Benchmark for Zr3GeO8 (I-42m)

Lattice constant c. Calculations give 10.49 Å with r2SCAN meta-GGA, 10.43 Å with DFT (PBEsol), 10.58 Å with DFT (PBE) and 10.46 Å with HSE06 hybrid DFT. In the lab it is 10.55 Å (neutron diffraction).

Volume. Calculations give 10.57 Å³/atom with DFT-LDA, 10.92 Å³/atom with r2SCAN+rVV10, 11.45 Å³/atom with revPBE, 11.2 Å³/atom with SevenNet-l3i5+D3(BJ) (machine-learned potential), 10.89 Å³/atom with PBE0, 10.86 Å³/atom with DFT (PBEsol), 10.89 Å³/atom with AM05, 11.04 Å³/atom with PET-OMat-S+D3(BJ) (machine-learned potential), 11.23 Å³/atom with DFT (PBE), 11.02 Å³/atom with MS0, 11.41 Å³/atom with MACE-MPA-0 (machine-learned potential), 11 Å³/atom with r2SCAN meta-GGA, 10.89 Å³/atom with HSE06 hybrid DFT and 10.99 Å³/atom with PET-MAD-S 1.6 (machine-learned potential). In the lab it is 10.91 Å³/atom (diffraction).

Lattice constant a. Calculations give 5 Å with DFT (PBEsol), 5.046 Å with DFT (PBE), 5.003 Å with HSE06 hybrid DFT and 5.015 Å with r2SCAN meta-GGA. Measurements give 5.005 Å (diffraction).